## Au2PbP2 in Cmcm
MACE-MPA-0 (machine-learned potential) results
formation energy: -0.16 eV per atom

## ordered Al0.25Ga0.75P in #8
DFT (LDA) results
formation energy: -0.45 eV per atom

## Pb7C in Amm2
DFT (r2SCAN) results
formation energy: 0.48 eV per atom

## Al3LuO6 in #148
PBE+D3(BJ) results
remark: doubtful: it includes the strain energy of another functional's geometry
formation energy: -3.17 eV per atom

## Br12CdCs4Pb3 in #229
DFT (r2SCAN) results
formation energy: -1.59 eV per atom

## Ga5InP3Sb3 in #8
PET-OMat-S (machine-learned potential) results
formation energy: -0.19 eV per atom

## Ga2S2Te in #109
DFT (LDA) results
remark: doubtful: it includes the strain energy of another functional's geometry
formation energy: -0.61 eV per atom

## tetrataenite (FeNi)
DFT (r2SCAN) results
remark: doubtful: it includes the strain energy of another functional's geometry
formation energy: -0.10 eV per atom

## AlBiLa2O6 in #123
DFT (LDA) results
remark: doubtful: it includes the strain energy of another functional's geometry
formation energy: -2.64 eV per atom

## CrB-type strontium monosilicide
DFT (PBE) results
formation energy: -0.47 eV per atom
expt.: formation enthalpy -103.4 kJ/mol (powder, 298 K, Knudsen effusion mass spectrometry and weight loss)

## AsBrZn2 in #160
MACE-MPA-0 (machine-learned potential) results
formation energy: -0.41 eV per atom

## GeHf2N4 in #6
PET-OMat-S (machine-learned potential) results
formation energy: -1.03 eV per atom

## Sn3CdSe4 in C2/m
vdW-DF-C09 results
formation energy: -0.48 eV per atom

## Fe3AsO7 in R3m
PBE+U results
formation energy: -1.68 eV per atom

## As3F3Ni2Ti2 in #146
DFT (PBEsol) results
remark: doubtful: it includes the strain energy of another functional's geometry
formation energy: -1.15 eV per atom

## Nb2S5 in Cmmm
DFT (PBEsol) results
remark: doubtful: it includes the strain energy of another functional's geometry
formation energy: -0.63 eV per atom

## C15 GdNi2
PET-OMat-S (machine-learned potential) results
formation energy: -0.40 eV per atom

## In4SeS in P3m1
rev-vdW-DF2 results
formation energy: -0.35 eV per atom

## zinc-blende ZnSe
DFT (PBE) results
formation energy: -0.71 eV per atom
expt.: formation enthalpy -0.8447 eV/atom (298 K)

## As2Ga4NP in #82
MACE-MPA-0+D3(BJ) (machine-learned potential) results
formation energy: -0.29 eV per atom

## HfZrS4 in P21/m
DFT (PBEsol) results
formation energy: -1.59 eV per atom

## CIn2O in #187
DFT (PBEsol) results
formation energy: -0.10 eV per atom

## F6MnTa in #132
PBE+U results
formation energy: -3.15 eV per atom

## cubic germanium telluride in #225
PET-OMat-S (machine-learned potential) results
remark: doubtful: it includes the strain energy of another functional's geometry
formation energy: -0.08 eV per atom
expt.: GeTe (R3m): formation enthalpy -33.5 kJ/mol

## Cu2H2Pd in #139
rSCAN results
remark: doubtful: it includes the strain energy of another functional's geometry
formation energy: 0.05 eV per atom

## GaN3Sc2 in #164
DFT (PBEsol) results
formation energy: -1.41 eV per atom

## Bi4Li12O11S in #38
DFT (PBEsol) results
formation energy: -1.47 eV per atom

## C7Ge3Si2 in #8
DFT (PBE) results
formation energy: 0.71 eV per atom

## Bi2GeTe4 in #166
DFT (PBEsol) results
formation energy: -0.04 eV per atom
expt.: formation enthalpy -114 kJ/mol

## In3GaSe2S2 in R3m
PET-OMat-S+D3(BJ) (machine-learned potential) results
formation energy: -0.55 eV per atom

## FeCo3Si4 in R3
SevenNet-l3i5 (machine-learned potential) results
formation energy: -0.61 eV per atom

## Cu6SeS5 in Cm
AM05 results
formation energy: -0.10 eV per atom